Ca4LaO(BO3)3 (Cm) / r²SCANh / computed least direct gap: 5.82 eV
Cs2MgGe3Se8 (P212121) / r²SCAN0 / computed least direct gap: 3.55 eV [measured: band gap = 2.04 eV (orthorhombic)]
α-CsCl, structure from r2SCAN with the rVV10 vdW correction / HISS / computed least direct gap: 7.24 eV [measured: band gap = 8.3 eV]
NiWO4 (P2/c), after r2SCAN+U structural relaxation / CAM-B3LYP / computed least direct gap: 7.22 eV [measured: NiWO4 (P2/c): smallest direct gap = 3.0 eV (nanostructure, UV-Vis-NIR absorbance)]
Na2Ti6O13 (C2/m), geometry optimized with r2SCAN / LAK / computed least direct gap: 3.58 eV [measured: band gap = 3.5 eV (powder)]
Bi2O2Se (I4/mmm), geometry optimized with r2SCAN / r²SCANh / computed least direct gap: 2.27 eV
MnGeO3 (Pbca) / B3LYP / computed least direct gap: 3.05 eV
CsSCN (Pnma) / HSE / computed least direct gap: 5.46 eV
RbPb2Br5 (I4/mcm), on the r2SCAN+rVV10 structure / r²SCANh / computed least direct gap: 4.07 eV [measured: optical gap = 3.36 eV (tetragonal (NH4)Pb2Br5 type, powder, 300 K, diffuse reflectance UV-Vis)]
Cs2AgInCl6 double perovskite / GGA-PBE / computed least direct gap: 1.04 eV
chernovite (YAsO4), geometry optimized with r2SCAN / HISS / computed least direct gap: 7.22 eV
perovskite KNiF3 / r²SCANh / computed least direct gap: 5.28 eV [measured: band gap = 6.2 eV (cubic perovskite, approximate value)]
SrHfO3 (Pnma) / r²SCAN0 / computed least direct gap: 7.03 eV [measured: SrHfO3 (Pnma): band gap = 6.1 eV (film, spectroscopic ellipsometry)]
A-type Pr2O3 (P-3m1) / GGA-PBEsol (remark: 4f levels left out) / computed least direct gap: 3.98 eV
corundum-type Rh2O3, geometry optimized with r2SCAN / evGW0 / computed least direct gap: 1.93 eV [measured: Rh2O3 (III, Pbca): band gap = 1.2 eV]
CsLaP4O12 (P21) / GGA-PBE / computed least direct gap: 5.06 eV
Hg3AsS4Cl (P63mc), geometry optimized with r2SCAN / r²SCAN0 / computed least direct gap: 3.60 eV
B1 MgO / B3LYP / computed least direct gap: 6.91 eV [measured: band gap = 7.8 eV (direct)]
AsI3 (R-3) / HSEsol / computed least direct gap: 2.97 eV
KSbSe2 (P-1), structure from r2SCAN with the rVV10 vdW correction / evGW0 / computed least direct gap: 2.63 eV
demicheleite-(I) (BiSI) (Pnma) / PBE0 (remark: it relaxed far from the starting structure) / computed least direct gap: 3.32 eV [measured: smallest direct gap = 1.63 eV (room-temperature photoluminescence peak)]
TlBiS2 (R-3m), structure from r2SCAN with the rVV10 vdW correction / evGW0 / computed least direct gap: 0.97 eV [measured: band gap = 0.4 eV]
Bi7O5F11 (C2), geometry optimized with r2SCAN / r²SCAN0 (remark: it relaxed far from the starting structure) / computed least direct gap: 6.37 eV [measured: band gap = 4.05 eV (UV-vis diffuse reflectance)]
cubic BaSnO3 / AM05 / computed least direct gap: 1.32 eV [measured: smallest direct gap = 3.1 eV (cubic perovskite, single crystal, optical transmission)]
Na3MoO4Cl (P4/nmm), geometry optimized with r2SCAN / DD-r²SCANH with spin-orbit coupling / computed least direct gap: 8.22 eV
chrysoberyl (BeAl2O4), geometry optimized with r2SCAN / r²SCAN0 / computed least direct gap: 9.67 eV [measured: band gap = 9.0 eV (approximate value)]
titanite (CaTiSiO5) (C2/c) / HSEsol / computed least direct gap: 4.89 eV
BaPd(IO3)4 (P1) / B3LYP / computed least direct gap: 4.12 eV [measured: band gap = 1.97 eV (UV-vis diffuse reflectance)]
spinel CoCr2O4 (Fd-3m) / r²SCANh / computed least direct gap: 3.16 eV [measured: band gap = 2.5 eV (single crystal, 10 K, optical conductivity onset from reflectivity)]
Mg3Al2Si3O12 (Ia-3d) / B3LYP / computed least direct gap: 7.39 eV [measured: band gap = 8.7 eV (pyrope, 300 K, normal-incidence specular reflectance)]
Ba2YInTe5 (Cmc21) / revPBE+D3 / computed least direct gap: 0.71 eV [measured: band gap = 1.36 eV (powder, diffuse reflectance)]
trigonal SbI3 / r²SCAN+rVV10 / computed least direct gap: 2.27 eV [measured: band gap = 2.3 eV]